DFT results

Compound & Space group & Theory & Remark & Result & expt. \\
\hline
Al₂CaIn₂ & Imm2 & PBE & - & formation enthalpy -0.15 eV/atom & - \\
O₆PbSrZr₂ & Pmm2 & MACE-MPA-0+D3(BJ) (machine-learned potential) & without LO-TO splitting & highest Γ-point phonon frequency 742 cm⁻¹ & - \\
MnP-type nickel monosilicide & - & r²SCAN & - & average volume per atom 11.9 A^3/atom & volume = 12.09 Å³/atom (diffraction) \\
R-niobium pentoxide & - & MACE-MPA-0 (machine-learned potential) & doubtful: it includes the strain energy of another functional's geometry & formation enthalpy -2.72 eV/atom & Nb2O5 (phase not stated): formation enthalpy = -1905 kJ/mol (298 K) \\